{"compound": "BeFeCo2", "space_group": "Fm-3m", "method": "WC", "remark": "doubtful", "density of states within about 0.4 eV of the Fermi level [states/eV per atom]": 0.563, "spin polarisation near the Fermi level [%]": 16.57}
{"compound": "magnesium tin nitride", "space_group": "R3m, no. 160", "method": "HSE03", "computed widest gap near the Fermi level [eV]": 0.667, "computed gap between filled and empty levels [eV]": 0.667, "expt.": "MgSnN2 (alloy, Fm-3m): band gap 2.3 eV"}
{"compound": "SiGeS2Se2", "space_group": "P1, no. 1", "method": "PET-OMAD-S+D3(BJ) (machine-learned potential)", "shear modulus (Hill average) [GPa]": 17.82, "Young's modulus (Hill average) [GPa]": 43.60, "highest zone-centre vibration of the computed cell [cm⁻¹]": 523.6, "energy of mixing from GeSSe and SiSSe in the Pc structure [meV/atom]": -2.793, "Poisson's ratio (Hill average)": 0.223, "longitudinal speed of sound in a polycrystal [km/s]": 3.539}
{"compound": "SiCO4", "space_group": "P2, no. 3", "system": "neutral O monovacancy (VO) (site 3 of 6), relative to the pure elements, supercell of 36 atoms", "method": "GGA-PBEsol", "formation energy [eV]": 5.0}